Simulation summary

## Nb2Ru [P-3m1]
PBEsol results
elastic stiffness coefficient c33: 342.8 GPa
elastic stiffness coefficient c44: 119.1 GPa
polycrystalline Poisson's ratio ν (Hill average): 0.319
longitudinal wave speed cL in a polycrystal: 6.070 km s⁻¹
transverse sound velocity vt of the polycrystalline aggregate: 3.132 km s⁻¹
Debye temperature ΘD from the average sound velocity: 414.3 K

## SrCaTe2 [P4/mmm, no. 123]
PBEsol results
remark: without LO-TO splitting
highest phonon wavenumber at q = 0 (without LO–TO splitting): 147 cm⁻¹

## CsK3H4 [I4/mmm, no. 139], +0.8% biaxial strain in the (001) plane
HSE06 results
computed band gap: 3.58 eV

## TaV2Mo5 [I4/mmm, no. 139], on the lattice of TaNb2Mo5
HSE06 results
lowest q = 0 optical phonon frequency ν_opt (minus sign if imaginary): 123.5 cm⁻¹

## Sr4Br7Cl [Pm, no. 6]
r2SCAN results
formation enthalpy: -2.58 eV/atom

## Cd5HgSe4Te2 [P3m1, no. 156]
r2SCAN+rVV10 results
formation enthalpy: -0.55 eV/atom

## antiperovskite Mn3ZnN [Pm-3m]
PBEsol results
remark: doubtful: two programs disagree under PBEsol
volume: 10.3 Å^3/atom
expt.: volume = 11.88 Å³/atom (diffraction)

## MgZn5Se6 [P3m1, no. 156]
DD-r2SCANH results
computed minimum direct energy gap: 3.023 eV